{"compound": "Ni7CuGe2Si2", "space_group": "P-62m", "method": "r²SCAN", "shear modulus of elasticity [GPa]": 47, "Young's modulus [GPa]": 129}
{"compound": "rock-salt TaC", "space_group": "Fm-3m", "system": "no spin", "observed": "TaC (Fm-3m): volume = 11.04 Å³/atom (diffraction)", "method": "r²SCAN", "average volume per atom [A^3/atom]": 11.1}
{"compound": "Na5ErMo4O16", "space_group": "I4_1/a", "system": "neutral oxygen vacancy defect, in the oxygen-rich limit", "method": "r²SCAN", "defect formation enthalpy ΔHf [eV]": 5.12}
{"compound": "Sr2Ru2Al2B", "space_group": "I4/mmm", "system": "(001) slab", "method": "r²SCAN", "work function φ [eV]": 2.49}
{"compound": "RbLi5Nb6O12", "space_group": "P-3", "method": "r²SCAN", "E_form [eV/atom]": -2.49}
{"compound": "Cu2ZnSiTe2Se2", "space_group": "C2", "system": "(100) surface", "method": "r²SCAN", "surface energy [J m⁻²]": 0.36}
{"compound": "Sb2Te3", "space_group": "P-3c1", "observed": "Sb2Te3 (R-3m): band gap = 0.3 eV (300 K)", "method": "HSE06", "computed bandgap [eV]": 0.71}
{"compound": "NiGaSn", "space_group": "R-3m", "method": "RPA on RPBE's orbitals, for r2SCAN's lowest face", "γ_RPA [J m⁻²]": 1.04}
{"compound": "Mn4NiSb2", "space_group": "I4/mcm", "method": "r²SCAN", "average volume per atom [A^3/atom]": 18.1}
{"compound": "Ti4Fe3Co", "space_group": "R-3m", "system": "(11-23) slab", "method": "r²SCAN", "surface energy [J m⁻²]": 2.62}
{"compound": "MnNi2Pt3", "space_group": "P4/mmm", "system": "(113) slab", "method": "r²SCAN", "O adsorption energy (r2SCAN) [eV]": 0.19}
{"compound": "tetragonal strontium molybdate(VI)", "system": "interstitial hydrogen", "method": "r2SCAN+U", "Eb of one added H atom [eV]": -0.67, "lattice volume expansion due to a single hydrogen interstitial [Å³]": 3.0, "Δμ_tot of the cell upon incorporation of a single H atom [μB]": 1}